Simulation summary

GaAlO3 [R3] by PBEsol -> atomic volume 9.5 Å3/atom
Sn2Ge5Pb [P3m1] by r²SCAN -> atomic volume 27.9 Å3/atom
MgAlPO5 [P2_1/c] by r²SCAN -> atomic volume 12.4 Å3/atom
K2TaNbO6 [P4mm] by SevenNet-0+D3(BJ) (machine-learned potential) -> atomic volume 13.1 Å3/atom
MoP [P63/mmc], +3% biaxial strain in the (0001) plane by PBEsol -> atomic volume 14.7 Å3/atom; vs experiment: unstrained MoP (P-6m2): volume 14.35 Å³/atom (diffraction)
ScInSi2O7 [C2], +1% biaxial strain in the (001) plane by SevenNet-l3i5 (machine-learned potential) -> atomic volume 12.3 Å3/atom
columbite TiO2, +1% biaxial strain in the (100) plane by LDA -> atomic volume 10.0 Å3/atom; vs experiment: unstrained TiO2 (P42/mnm): volume 10.39 Å³/atom (300 K, diffraction)
FeGeSSe [Pmc2_1] by MACE-MPA-0 (machine-learned potential) (remark: not the ground state) -> atomic volume 19.6 Å3/atom